Computed values

Formula  Symmetry  Case  experimental value  Method  Calculated direct gap Eg,dir [eV]
hexagonal lanthanum(III) oxide  -  under uniaxial strain of +1% in the [11-20] direction  La2O3 (C-form, Ia-3): optical gap 5.6 eV (film, onset of strong absorption, UV absorption edge)  HSE06@PBE  5.824
YSc2InN4  Pmm2  -  -  PBE  0.752
matlockite (ClFPb)  P4/nmm  pressurized to 1 GPa  ClFPb (P4/nmm) at ambient pressure: band gap 5.2 eV (single crystal, reflection spectroscopy)  r2SCAN  3.949
rhombohedral AlB3Ga2N6  R3  pressurized to 3 GPa  -  r2SCAN+rVV10  2.111
Rb2CuSbCl6  Fm-3m  -  -  rSCAN  1.912
monoclinic AlN5Sc2Y2  Cm  -  -  r2SCAN+rVV10  1.300
rhombohedral CaO4Zn3  R3m  under uniaxial strain of -3.6% in the [11-20] direction  -  HSE06+D4  2.682
monoclinic GaH4LiO4  P2/m  -  -  PBE  3.422
monoclinic Mg2O6PY  Cc  -  -  PBE0  6.074
monoclinic BaO12Sb4Sr  P2/m  under uniaxial strain of +1.5% in the [100] direction  -  HSE06@PBE  4.610
rhombohedral AlInMgO4  R3m  -  -  HSE06  4.500
TiF2Cl2  Cmmm  -  -  LDA  1.194